Computed values

According to PET-OMat-S+D3(BJ) (machine-learned potential), InAl2P2As (Imm2) (remark: without LO-TO splitting) has a highest zone-center phonon frequency of 438 cm⁻¹.

According to MACE-MPA-0 (machine-learned potential), AgInSe2 (R-3m) (+1.5% (11-20) biaxial strain, out-of-plane dimension fixed) (remark: without LO-TO splitting) has a highest zone-center phonon frequency of 135 cm⁻¹. In the lab, unstrained AgInSe2 (I-42d) shows a highest zone-centre phonon of 219 cm⁻¹ (single crystal, polarised far-infrared reflectivity at room temperature).

According to r2SCAN, Co2HfSi2 (I4/mmm) (+2.4% shear strain between [100] and [001]) (remark: without LO-TO splitting) has a highest zone-center phonon frequency of 536 cm⁻¹.

According to PET-OMAD-S (machine-learned potential), V3PdN (Pm-3m) (remark: without LO-TO splitting) has a highest zone-center phonon frequency of 730 cm⁻¹.

According to PET-OMAD-S (machine-learned potential), SrBiAsO6 (P312) (biaxially strained by -1.2% in the (0001) plane) (remark: without LO-TO splitting) has a highest zone-center phonon frequency of 640 cm⁻¹.

According to r2SCAN, TiPt6Pd (P4/mmm) (remark: without LO-TO splitting) has a highest zone-center phonon frequency of 197 cm⁻¹.

At the PBEsol level, NiAs-type BaO (+2% (10-10) biaxial strain, out-of-plane dimension fixed) (remark: without LO-TO splitting) shows a highest zone-center phonon frequency of 407 cm⁻¹. In experiments on unstrained BaO (Fm-3m), the highest zone-centre phonon is 146 cm⁻¹ (infrared TO mode).

At the r2SCAN level, SnGe2 (I41/amd) (remark: without LO-TO splitting) shows a highest zone-center phonon frequency of 249 cm⁻¹.

According to optB88-vdW, Ba2IrCu (R3m) (at 2 GPa) (remark: without LO-TO splitting) has a highest zone-center phonon frequency of 194 cm⁻¹.

According to PET-OMAD-S (machine-learned potential), LaY2NC2 (P-3m1) (+2% biaxial strain in the (0001) plane) (remark: without LO-TO splitting) has a highest zone-center phonon frequency of 446 cm⁻¹.

According to PBEsol, Ca3SrNb2O9 (P-3m1) (remark: without LO-TO splitting) has a highest zone-center phonon frequency of 872 cm⁻¹.

At the r2SCAN+rVV10 level, Sn2GeS5Se (P3m1) (remark: without LO-TO splitting) shows a highest zone-center phonon frequency of 370 cm⁻¹.